DFT results

Task: estimate the MACE-MPA-0 (machine-learned potential) result for ZrNi2As2 (space group I4/mmm) (remark: doubtful: it relaxed to a cell whose proportions differ from the given one's by over 8%).
Answer: cell volume per atom 15.3 Å³/atom

Task: estimate the HSE12 result for tetragonal HfZrN2O (space group I4mm).
Answer: theoretical band gap 3.20 eV

Task: estimate the HSE12 result for tetragonal ScZrGa (space group I4mm) (fixed ScZrAl cell).
Answer: theoretical band gap 0.00 eV

Q: What does DFT-PBEsol give for kesterite-type Cu2ZnGeSe4?
A: The cell volume per atom is 21.4 Å³/atom.
When Cu2ZnGeSe4 (I-42m) is measured, the volume is 21.73 Å³/atom (diffraction).

Task: estimate the DFT-PBEsol result for Zn2LaSi2 (space group P4/mmm).
Answer: compression modulus 90 GPa

Task: estimate the DFT-r2SCAN result for CsRb3H4Se4 (space group P1).
Answer: mean electronic dielectric constant ε∞ 2.855 and direction-averaged n(0) 1.690

Task: estimate the DFT-PBEsol result for orthorhombic NbVW2 (space group Cmmm).
Answer: lowest zone-center optical phonon frequency (negative if imaginary) 87.00 cm⁻¹, dimensionless electron–phonon coupling λel-ph 0.334 and mean free path le of conduction electrons at 300 K 11.12 nm

Task: estimate the DFT-PBEsol result for rhombohedral Ca2Co3Au (space group R-3m) ((10-10)-plane biaxial strain: -1%) (remark: without LO-TO splitting).
Answer: top zone-centre optical mode 247 cm⁻¹

Q: What does DFT-r2SCAN give for hexagonal ZrPdSn (space group P63mc) (remark: doubtful)?
A: The electrical resistivity at 300 K is 50.5 uOhm cm.

Task: estimate the HSE03 result for hexagonal Zr4AlC2As (space group P-6m2).
Answer: cell volume per atom 16.8 Å³/atom

Task: estimate the HSE06+BSE result for BaAs2B2O7 (space group R32).
Answer: binding energy of the first direct exciton 0.950 eV, energy of the lowest optically active exciton 4.453 eV and index of refraction n at a wavelength of 589 nm accounting for electron-hole attraction 1.954

Task: estimate the PBEsol+DMFT result for tetragonal MgFeNi2C (space group P4/mmm) (-0.5% strain applied along the [100] axis).
Answer: highest long-lived on-site d-electron moment in the paramagnetic (PM) phase 0.798 Bohr magnetons, largest unscreened (instantaneous) d-shell local moment 1.834 Bohr magnetons and quasi-particle mass in units of the bare band mass 1.967

Q: What does HISS give for monoclinic Cd2Sn2As2BiSb (space group C2) (external pressure of 0.5 GPa)?
A: The cell volume per atom is 31.2 Å³/atom.

Q: What does DFT-PBEsol give for tetragonal HfTiMoPd (space group P4mm)?
A: The orientationally averaged ρλ figure of merit is 12.29 10⁻¹⁶ Ω m², the ρ0λ within the basal plane is 10.60 10⁻¹⁶ Ω m², the (ρλ)_c is 18.06 10⁻¹⁶ Ω m², the polycrystalline Poisson's ratio ν (Hill average) is 0.344, the longitudinal wave speed cL in a polycrystal is 4.847 km/s and the polycrystalline transverse sound velocity is 2.364 km/s.

Q: What does DFT-PBEsol give for NaZnSO4F (space group C2/c)?
A: The formation enthalpy is -1.83 eV per atom.

Task: estimate the optB88-vdW result for Cd4Se3Te (space group R3m).
Answer: theoretical band gap 0.00 eV

Q: What does DFT-PBEsol give for tetragonal InAlP2 (space group I-42d) ((001)-plane biaxial strain: -1.5%)?
A: The E_strained − E_unstrained is 3.695 meV per atom and the mean in-plane stress σ∥ (positive = tensile) is -1.675 GPa.

Q: What does DFT-r2SCAN give for BaSrZnSi (space group R3m)?
A: The cell volume per atom is 34.8 Å³/atom.

Q: What does DFT-PBEsol give for orthorhombic Ba2Hg3Ga (space group Pmm2) (fixed Ba2Ag3Ga cell) (remark: doubtful)?
A: The DOS within ~0.2 eV of EF is 0.744 states/eV per atom.

Q: What does DFT-PBEsol give for B19 MoRh (+2.4% axial strain along [010] at fixed cross-section) (remark: doubtful)?
A: The E_strained − E_unstrained is 13.48 meV per atom.

Q: What does DFT-PBEsol give for tetragonal Ni3Sn (space group I4/mmm) ((110)-plane biaxial strain: -2%)?
A: The lowest zone-center optical phonon frequency (negative if imaginary) is 168.3 cm⁻¹.

Task: estimate the DFT-PBEsol result for CrMo2Ir6Zn3 (space group Cmmm).
Answer: cell volume per atom 13.8 Å³/atom

Task: estimate the MACE-MPA-0 (machine-learned potential) result for Nb4InAlC2 (space group P-6m2).
Answer: cell volume per atom 15.5 Å³/atom

Task: estimate the DFT-PBEsol result for tetragonal In3O4I (space group P4/mmm).
Answer: cell volume per atom 16.5 Å³/atom

Task: estimate the DFT-HSE06 result for infinite-layer SrCuO2 (+0.75% strain applied along the [100] axis) (remark: without LO-TO splitting).
Answer: top zone-centre optical mode 521 cm⁻¹
In the lab, unstrained SrCuO2 (Cmcm) shows a highest zone-centre phonon of 580 cm⁻¹ (single crystal, polarized far-infrared reflectivity fit).

Q: What does HSE12+SOC give for orthorhombic WZrTi2N4 (space group Pmm2)?
A: The DOS within ~0.2 eV of EF is 0.264 states/eV per atom.

Q: What does DFT-PBEsol give for orthorhombic V5Mo3 (space group Cmmm)?
A: The cell volume per atom is 13.8 Å³/atom.

Task: estimate the DFT-HSE06 result for cubic ScCu4Au (space group F-43m) (fixed ScNi4Au cell).
Answer: DOS within ~0.2 eV of EF 0.399 states/eV per atom

Q: What does DFT-r2SCAN give for tetragonal NbW3 (space group P4/mmm)?
A: The ρ0λ within the basal plane is 8.954 10⁻¹⁶ Ω m² and the (ρλ)_c is 8.961 10⁻¹⁶ Ω m².

Q: What does DFT-HSE06 give for cubic AgSn2 (space group Fm-3m) ((111)-plane biaxial strain: +1.6%) (remark: without LO-TO splitting)?
A: The top zone-centre optical mode is 123 cm⁻¹.

Q: What does DFT-PBEsol give for PdAl2 (space group I4/mmm) (remark: without LO-TO splitting)?
A: The top zone-centre optical mode is 403 cm⁻¹.

Task: estimate the MACE-MPA-0 (machine-learned potential) result for tetragonal ZrInZn2 (space group I-4m2).
Answer: elastic constant C44 23.40 GPa, polycrystalline Poisson's ratio ν (Hill average) 0.381, longitudinal wave speed cL in a polycrystal 3.822 km/s, polycrystalline transverse sound velocity 1.678 km/s and elastic Debye temperature θD 210.2 K